Calculated properties

HSE12s predicts that SiGeTe2I2 [#2] has a theoretical band gap of 1.2 eV. r²SCAN gives VPt2Ni2 [#12] a density of states within about 0.2 eV of the Fermi level of 1.299 states/eV per atom. HSE gives V3Mo2 [Fmmm] a density of states within about 0.4 eV of the Fermi level of 0.841 states/eV per atom and a highest zone-centre vibration of the computed cell of 308.2 cm⁻¹. HSE gives HfTi2SiO8 [#35] (pressurized to 6 GPa) a volume of 10 Å³/atom. r2SCAN+D3(BJ)-ATM gives Rb2SeCl4IBr [#107] (+2.4% isotropic strain within the (110) plane) a theoretical smallest direct gap of 2.299 eV. r²SCAN predicts that AgAlSiSe4 [#82] has a hole mass (harmonic mean over directions) of 0.921 m_e and a highest zone-centre vibration of the computed cell of 414.8 cm⁻¹. PET-MAD-S 1.6+D3(BJ) (machine-learned potential) predicts that TaP [#109] (uniaxial [110] strain of -2.4%) (remark: without LO-TO splitting) has a highest zone-center phonon frequency of 410 cm-1. Experiment gives unstrained TaP (non-centrosymmetric body-centred tetragonal (NbAs type), I41md) a highest zone-centre phonon of 410.9 cm⁻¹ (single crystal, 300 K, polarized micro-Raman). BLYP predicts that zinc-blende BP [F-43m] (-2.4% uniaxial strain along [001]) has a volume of 12 Å³/atom. In the lab, unstrained BP (F-43m) shows a volume of 11.77 Å³/atom (diffraction). GGA-PBEsol predicts that face-centered tetragonal In (uniaxial ε_[001] = +2%, ε⊥ = 0) has a resistivity times mean free path, ρλ (in the basal plane) of 7.683 10⁻¹⁶ Ω m² and a resistivity times mean free path, ρλ (along c) of 7.197 10⁻¹⁶ Ω m². EAM (force field) predicts that Ta2NiAl3 [R-3m] (remark: doubtful: it relaxed to a cell whose proportions differ from the given one's by over 8%; without LO-TO splitting) has a highest zone-center phonon frequency of 452 cm-1. r²SCAN predicts that Na4HCl2Br [P2/m] has a mean electron effective mass of 0.57 m_e. rVV10 gives BN [#42] (strained +4.5% in shear between [001] and [100]) a theoretical smallest direct gap of 4.495 eV. As measured, BN (hexagonal (layered), P63/mmc) has a smallest direct gap of 6.42 eV (film, 300 K, photocurrent excitation spectroscopy). GGA-PBEsol predicts that AgSO4 [#2] (-3% isotropic strain within the (010) plane) has a theoretical band gap of 0.0 eV. r²SCAN predicts that M'-type YTaO4 (+2% isotropic strain within the (100) plane) has a theoretical smallest direct gap of 4.895 eV. Experiment gives unstrained YTaO4 (C2/c) an optical gap of 5.0 eV (single crystal, absorption edge from Tauc plots of polarized transmittance). GGA-PBEsol gives epsilon-FeSi (+2% isotropic strain within the (001) plane) a lowest optical phonon at the zone centre (negative if imaginary) of 199.3 cm⁻¹. HSE predicts that LiZrIrSi [#216] has a lowest optical phonon at the zone centre (negative if imaginary) of 196.3 cm⁻¹.